DFT results

According to r2SCAN+D4, a sheet of Sb2SeTe2 (R3m) (2L) (remark: doubtful) has a VBM depth below vacuum of 4.59 eV.
At the GGA-PBE level, the (11-20) surface plane of InGaNAs (R3m) (3.7 Å slab) shows a VBM depth below vacuum of 5.39 eV.
According to r²SCAN, a sheet of orthorhombic GeS (3L) has a VBM depth below vacuum of 5.23 eV. In the lab, GeS (orthorhombic (GeS-type, Pnma)) shows an ionisation energy of 5.7 eV (photoemission).
At the LDA level, a (110) film of GaP (thickness of about 8 Å, with substitution of the outermost P by As) shows a VBM depth below vacuum of 5.20 eV.
According to PBE0@PBE, the (11-20) surface plane of CaCd2As2 (P-3m1) (6.7 Å slab) has a VBM depth below vacuum of 5.05 eV.
At the LDA level, the (1 1 0) surface plane of zinc-blende ZnS (5.7 Å slab) shows a VBM depth below vacuum of 6.24 eV. Experimentally, it has an ionisation energy of 7.5 eV ((110) face, photoemission).
According to r2SCAN+D3(BJ), the (11-20) surface plane of ZnInAlO4 (R3m) (8.2 Å slab) has a VBM depth below vacuum of 6.23 eV.
At the PBE+D3(BJ) level, the (0 0 1) surface plane of rutile GeO2 (4.4 Å slab) shows a VBM depth below vacuum of 6.94 eV.
According to r²SCAN, the (11-20) surface plane of ZnCd2Se2Te (P3m1) (6.6 Å slab) has a VBM depth below vacuum of 5.74 eV.
At the HSE level, the (1 0 0) surface plane of LiBeAs (P4/nmm) (14.9 Å slab) shows a VBM depth below vacuum of 4.53 eV.
According to GGA-PBE, the (11-20) surface of Ga5P2As3 (R3m) (4.0 Å film) has a VBM depth below vacuum of 5.36 eV.
According to LDA, a sheet of SrPbPI (R3m) (1 layer) (remark: doubtful) has a VBM depth below vacuum of 6.29 eV.
At the LDA level, the (110) surface of rock-salt RbBr (Fm-3m) (14.9 Å film) shows a VBM depth below vacuum of 5.64 eV.
At the HSE level, the (1 0 0) surface plane of Zn5S3SeTe (Imm2) (3.9 Å slab) shows a VBM depth below vacuum of 5.58 eV.
According to TPSS, a sheet of GeBiSbTe4 (R3m) (1L nanosheet) (remark: doubtful) has a VBM depth below vacuum of 5.01 eV.
At the r²SCAN level, the (001) surface of anatase HfO2 (I41/amd) (13.2 Å film) shows a VBM depth below vacuum of 6.14 eV.